First-principles data

SevenNet-0+D3(BJ) (machine-learned potential) run on H12CuPbN2O6 (P-1) finished: softest optical mode frequency at q = 0 (negative if unstable) = 77.12 cm^-1
EAM (force field) run on Ti3W9Al4 (C2), +1.6% biaxial strain in the (001) plane finished: strain-induced change in total energy = 12.18 meV atom⁻¹, avg. in-plane stress (+ = tension) = 7.005 GPa
GGA-PBEsol run on Cd5Se2Te3 (R3m), in the unit cell of Hg5Se2Te3 finished: calculated Eg^dir = 0.161 eV
GGA-PBEsol run on HAlO2, atomically thin sheet, uniaxial strain εyy = +2.4%, y in-plane and ⊥ shortest lattice vector finished: CBM effective mass = 0.65 m₀
r²SCAN+D3(BJ) run on PbSnI6 (R3) finished: hole conductivity effective mass (directional harmonic mean) = 1.045 m₀
r²SCAN run on zincblende CdTe (F-43m), uniaxial strain ε = -1.2% along [111] finished: mean atomic volume = 35 Å³/atom [measured: unstrained CdTe (F-43m): volume 34.01 Å³/atom (diffraction)]
rVV10 run on VMoTe4 (P2/m) (remark: doubtful) finished: average distance from the Mo site to its 6 nearest neighbors = 2.772 angstrom
vdW-DF-C09 run on La2RuScO6 (P4/mmm) finished: average DOS within approximately ±0.2 eV of the Fermi level = 0.386 states/eV per atom
GGA-PBEsol run on Ti2VCN2 (C2/m), -1% biaxial strain in the (100) plane finished: longest Ti–neighbour distance in the first coordination sphere = 2.108 angstrom, out-of-plane strain ε⊥ for the (100) orientation = 0.661 %
GGA-PBEsol run on RuCoPtSi6 (I4mm) finished: lattice parameter along the a axis = 3.835 angstrom, unit cell dimension c = 17.65 angstrom, volumetric mass density = 6.698 g/cc, average nearest-neighbor distance = 2.368 angstrom
GGA-PBEsol run on NiCoB2 (Pmn21) finished: ΔEf = -0.4 eV atom⁻¹
RPBE run on YSc2In2N5 (R-3m) finished: hole conductivity effective mass (directional harmonic mean) = 0.429 m₀